Simulation summary

Crystal, Symmetry, Case, Theory, Result, expt.
CrZrCN, #8, -, MACE-MPA-0 (machine-learned potential), GH 104.5 GPa; Young's modulus (Voigt–Reuss–Hill average) 268.3 GPa; maximum zone-centre vibrational frequency of the computational cell 509.7 cm^-1; ν (Hill average) 0.283; polycrystalline longitudinal sound velocity 7.124 km/s; transverse elastic wave velocity in the polycrystal 3.917 km/s, -
MnO2, #102, +3% biaxial (001) strain at constant perpendicular cell length, r2SCAN meta-GGA, largest local spin magnetic moment μ_spin 2.745 Bohr magnetons; ⟨σ∥⟩ (tension positive) 14.18 GPa, unstrained MnO2 (P42/mnm): ordered moment 2.34 μB (for Mn)